Simulation summary

tetragonal Ta2CuAl5 (P4/mmm, #123) by DFT (PBEsol) → density of states within about 0.2 eV of the Fermi energy 0.523 states/eV per atom, GH 85.26 GPa, Hill-averaged Young's modulus 212.9 GPa, elastic stiffness c11 210.9 GPa, elastic stiffness c12 139.9 GPa, elastic stiffness c13 78.33 GPa
rhombohedral Hf2ZnGa3 (R-3m, #166) by rev-vdW-DF2 → heat of formation -0.37 eV atom⁻¹
rhombohedral Ga3AlP2Sb2 (R3m, #160) by DFT (PBEsol) → K0 63 GPa
tetragonal MgZn2Se3 (I-4m2, #119), ε_biax = -3% in the (001) plane by RS-DDH → calculated min. direct gap 2.860 eV
TaMn4Ru (F-43m) by HISS → frequency of the lowest Γ-point optical mode (negative values denote imaginary frequencies) 141.9 cm^-1
orthorhombic SnPb3STeSe2 (Pmm2, #25) by DFT (PBEsol) → GH 22.78 GPa, Hill-averaged Young's modulus 58.76 GPa, largest normal-mode wavenumber at the simulation cell's Brillouin-zone center 179.2 cm^-1, SnPb3STe3–SnPb3SSe3 mixing energy (Pmm2 endmembers as reference) 11.85 meV per atom, Hill-averaged Poisson ratio 0.290, speed of sound (longitudinal, polycrystalline) 3.176 km/s
tetragonal InSn (P4/mmm, #123) by DFT (r2SCAN) → density of states within about 0.2 eV of the Fermi energy 0.539 states/eV per atom, orientationally averaged unscreened plasma frequency 9.798 eV, intraband plasma energy for polarisation parallel to the basal plane 10.17 eV, bare c-axis plasma frequency ωp,c 9.010 eV, (ρλ)_avg over directions 7.501 10⁻¹⁶ Ω m², resistivity–mean free path product in the basal plane 7.070 10⁻¹⁶ Ω m²
trigonal MgLaAg2Cu2 (P-3m1, #164) by r²SCAN+D3(BJ) → calculated band-gap energy 0.00 eV
tetragonal ordered Cd0.6Zn0.4Te (I-4m2, #119) by hybrid DFT (HSE06) → frequency of the lowest Γ-point optical mode (negative values denote imaginary frequencies) 32.76 cm^-1
rhombohedral Na5CuSb2 (R-3m, #166) by DFT-LDA (remark: doubtful) → CBM effective mass 0.39 m_e
tetragonal Ba4Ge3O10 (I4/mmm, #139) by hybrid DFT (HSE06) → calculated band-gap energy 2.00 eV
tetragonal Ag2InGaSe4 (I-4, #82) by hybrid DFT (HSE06) → calculated min. direct gap 1.198 eV [experimental value: AgGa0.5In0.5Se2 (alloy, I-42d): band gap = 1.4 eV (optical transmission edge)]
rhombohedral Al4Te2SeS (R3m, #160) by HSE06+D3 → calculated min. direct gap 2.318 eV
rhombohedral MgLaPdAg (R3m, #160) by hybrid DFT (HSE06) → density of states within about 0.2 eV of the Fermi energy 0.451 states/eV per atom, average vF 6.019 10⁵ m/s
monoclinic MgCd3S2Se2 (Pm, #6) by DFT (r2SCAN) → a 7.283 Å, unit cell dimension b 4.217 Å, cell length c 7.289 Å, crystal density 4.590 g/cm^3, average nearest-neighbour interatomic distance 2.529 Å, ∠(a, c) of the conventional cell 109.4 deg
Au4AgSn3 (Pmm2), -2% uniaxial strain along [001] by hybrid DFT (HSE06) → average volume per atom 22.1 A^3/atom